Simulation summary

Q: What does HSE06 hybrid DFT give for CuZnAs [P63mc] (+2.4% biaxial strain in the (11-20) plane, other dimensions held) (remark: without LO-TO splitting)?
A: The highest zone-center phonon frequency is 215 cm⁻¹.

Task: estimate the HSE06 hybrid DFT result for D019 Fe<sub>3</sub>Ga (+1.6% axial strain along [0001] at fixed cross-section) (remark: doubtful).
Answer: energy relative to the unstrained cell 2.991 meV/atom and uniaxial stress, positive in tension 4.229 GPa

Task: estimate the GFN1-xTB (tight binding) result for Ag2ZnI4 [P-42m].
Answer: lowest optical phonon at the zone centre (negative if imaginary) 39.08 cm⁻¹

Q: What does HSE06 hybrid DFT give for monoclinic Sr<sub>2</sub>N<sub>2</sub>F [#15]?
A: The formation energy is -1.47 eV per atom.

Q: What does DFT (PBEsol) give for hcp Mn?
A: The bulk modulus is 311 GPa.
When Mn (cubic, I-43m) is measured, the bulk modulus is 125 GPa (293 K, adiabatic).

Task: estimate the DFT-LDA result for AlBrI2 [Cm].
Answer: formation energy -1.10 eV per atom

Q: What does PET-OMAD-S (machine-learned potential) give for AuCu2In [P4/mmm]?
A: The elastic constant C44 is 46.03 GPa, the Poisson's ratio (Hill average) is 0.393, the longitudinal speed of sound in a polycrystal is 3.583 km/s, the transverse speed of sound in a polycrystal is 1.506 km/s and the elastic Debye temperature is 205.4 K.

Task: estimate the MS1 result for beta-Si<sub>3</sub>N<sub>4</sub> [#176] (-2.25% axial strain along [11-20] at fixed cross-section).
Answer: energy relative to the unstrained cell 7.800 meV/atom and uniaxial stress, positive in tension -9.826 GPa

Q: What does DFT (PBEsol) give for tetragonal RbKTe [#129]?
A: The volume is 42.9 Å³ per atom.

Task: estimate the DFT (PBEsol) result for tetragonal MgB<sub>2</sub>SiN<sub>4</sub> [#121] (remark: without LO-TO splitting).
Answer: highest zone-center phonon frequency 940 cm⁻¹

Task: estimate the TASK result for GeSe [Pmn21].
Answer: calculated smallest direct gap 1.191 eV
Experiment gives GeSe (Pnma) a smallest direct gap of 1.15 eV (single crystal, room-temperature absorption).

Q: What does r2SCAN meta-GGA give for trigonal Al<sub>3</sub>P<sub>2</sub>As [#156] ((0001) in-plane biaxial strain of +1.5%)?
A: The volume is 21.7 Å³ per atom.